First-principles data

crystal; space group; method; result; measured
C16H22N10O10; P-1; r2SCAN+rVV10; "rate of change of the band gap with pressure -37.0 meV/GPa; calculated hydrostatic deformation potential of the gap (dE_g/dlnV) 0.48 eV; calculated rate of change of the minimum vertical gap with the natural logarithm of volume 0.20 eV; bulk modulus 12.9 GPa"; -
CrP2O6; C2/c; r2SCAN+U; "rate of change of the band gap with pressure -13.4 meV/GPa; calculated hydrostatic deformation potential of the gap (dE_g/dlnV) 0.99 eV; calculated rate of change of the minimum vertical gap with the natural logarithm of volume 1.00 eV; relative change in magnetic moment per unit volumetric strain, (dM/M)/(dV/V) 0.07; bulk modulus 73.6 GPa"; -
Cd2KCsSb2; P-3m1; r2SCAN+rVV10; "rate of change of the band gap with pressure 124 meV/GPa; calculated hydrostatic deformation potential of the gap (dE_g/dlnV) -2.52 eV; calculated rate of change of the minimum vertical gap with the natural logarithm of volume -2.52 eV; bulk modulus 20.3 GPa"; -
GaMnSr2O5; Fmmm; r2SCAN+U; "rate of change of the band gap with pressure 27.5 meV/GPa; calculated hydrostatic deformation potential of the gap (dE_g/dlnV) -3.31 eV; calculated rate of change of the minimum vertical gap with the natural logarithm of volume -6.38 eV; relative change in magnetic moment per unit volumetric strain, (dM/M)/(dV/V) 0.25; bulk modulus 121 GPa"; -
Sc2CF2; R-3m; r2SCAN+rVV10; "rate of change of the band gap with pressure -21.6 meV/GPa; calculated hydrostatic deformation potential of the gap (dE_g/dlnV) 0.94 eV; calculated rate of change of the minimum vertical gap with the natural logarithm of volume 0.77 eV; bulk modulus 43.4 GPa"; -
Ta2Li16ON8; R-3; r2SCAN; "rate of change of the band gap with pressure 7.5 meV/GPa; calculated hydrostatic deformation potential of the gap (dE_g/dlnV) -0.65 eV; calculated rate of change of the minimum vertical gap with the natural logarithm of volume -0.75 eV; bulk modulus 87.6 GPa"; -
V2Ta2GaSe8; Imm2; r2SCAN; "rate of change of the band gap with pressure -18.5 meV/GPa; calculated hydrostatic deformation potential of the gap (dE_g/dlnV) 1.11 eV; calculated rate of change of the minimum vertical gap with the natural logarithm of volume 0.41 eV; relative change in magnetic moment per unit volumetric strain, (dM/M)/(dV/V) 0.96; bulk modulus 59.9 GPa"; -
Co3O4; Fd-3m; r2SCAN+U; "rate of change of the band gap with pressure 0.2 meV/GPa; calculated hydrostatic deformation potential of the gap (dE_g/dlnV) -0.04 eV; calculated rate of change of the minimum vertical gap with the natural logarithm of volume -0.37 eV; relative change in magnetic moment per unit volumetric strain, (dM/M)/(dV/V) 1.49; bulk modulus 220 GPa"; bulk modulus 190.5 GPa (polycrystal, 295 K, resonant ultrasound spectroscopy)